Simulation summary

Crystal & Symmetry & Case & Functional & Remark & Result & lab value \\
\hline
SnGe₄C₇ & P3m1, no. 156 & - & PET-MAD-S 1.6 (machine-learned potential) & - & energy of formation 0.8 eV/atom & - \\
Li₂Pt₂La₄In₇Mg & P1, no. 1 & - & r2SCAN & - & theoretical band gap 0.0 eV & - \\
WBaO₄ & I4₁/amd, no. 141 & - & PBEsol & - & bulk modulus 58 GPa & WBaO4 (scheelite, I41/a): bulk modulus 52 GPa (300 K, powder x-ray diffraction under pressure) \\
C12H4N4S3 & Pna21 & at 4.5 GPa & r2SCAN+D3(BJ) & - & lattice constant a 6.456 Å; lattice constant b 18.00 Å; lattice constant c 8.081 Å; density 2.124 g/cm³; mean distance to the nearest neighbour 1.299 Å; shortest distance from S to its first shell of neighbours 1.603 Å & C12H4N4S3 (Pna21): a = 7.227, b = 18.902, c = 8.36 Å (173 K, diffraction, on the paper's own axes) \\
Pd₂Si & P6₃/mmc, no. 194 & - & PET-OMAD-S (machine-learned potential) & without LO-TO splitting & top optical phonon 336 cm-1 & - \\
ordered Nb₃In₀.₅Ga₀.₅ & Pm3̄, no. 200 & +1.2% strain applied along the [111] axis & HSE06 & - & theoretical band gap 0.0 eV & - \\
PbAgSm & P6₃mc, no. 186 & - & rMS-RPBEl & - & spin polarisation near the Fermi level 82.55 %; largest spin moment on one atom 5.432 μB & - \\
Al₂Ni₂PtCu & Amm2, no. 38 & +1.6% strain applied along the [001] axis & LDA & - & density of states within about 0.2 eV of the Fermi level 0.439 states/eV per atom & - \\
In₄AlP₃Bi₂ & I4̄m2, no. 119 & - & vdW-DF2 & - & bulk modulus 36 GPa & - \\
MgPd3 & Pmmn & - & r2SCAN & - & density of states within about 0.2 eV of the Fermi level 0.681 states/eV per atom & - \\
V₃TaTi₂C₄ & P3̄m1, no. 164 & at a pressure of 8 GPa & PBEsol & - & volume 11 Å³/atom & - \\
Sn₃TiSe₈ & - & sheet, uniaxially strained in-plane by +1.5%, normal to a shortest lattice vector & PBEsol & - & work function 5.7 eV & - \\
Ga5NAs3Bi & R3m & - & BEEF-vdW & - & density of states within about 0.2 eV of the Fermi level 0.131 states/eV per atom & - \\
ZnCd₅S₅Te & P3m1, no. 156 & - & MACE-MPA-0 (machine-learned potential) & - & bulk modulus 47 GPa & - \\
In2GaAlN4 & Amm2 & -1% uniaxial strain along [100] & PET-OMat-S+D3(BJ) (machine-learned potential) & - & energy relative to the unstrained cell 0.876 meV/atom; uniaxial stress, positive in tension -2.155 GPa & - \\
MgPb₃S₄ & Pmm2, no. 25 & - & HSEsol & - & theoretical band gap 0.9 eV & - \\
GaIn₃N₃Sb & P3m1, no. 156 & +1.5% strain applied along the [0001] axis & HSE06 & - & theoretical band gap 0.0 eV & - \\
Al₆CuRu₂ & C2/c, no. 15 & - & r2SCAN+SOC & - & volume 16 Å³/atom & - \\
L12 GaFe₃ & - & +1.5% strain along the [111] axis, no transverse cell relaxation & HSE06 & - & theoretical band gap 0.0 eV & - \\
ordered Hf₀.₇₅Ti₀.₂₅S₂ & - & sheet & GW (G0W0 from r2SCAN) & - & theoretical smallest direct gap 2.418 eV & - \\
Li₂RbTlTeSe & Pm, no. 6 & biaxially strained by -1.5% in the (001) plane & HSE06 & - & theoretical band gap 1.9 eV & - \\
Sc₂Ba₂O₅ & P4/mmm, no. 123 & - & SevenNet-0 (machine-learned potential) & - & volume 16 Å³/atom & - \\
MnTl₂FCl₃ & Immm, no. 71 & - & HSE06 & not the ground state & net moment 0.7 μB/atom & - \\
C₆H₄BrNO & P2₁, no. 4 & at a pressure of 2 GPa & HSE06+D3 & - & longest distance from C to its first shell of neighbours 1.414 Å; change in volume -15.18 % & - \\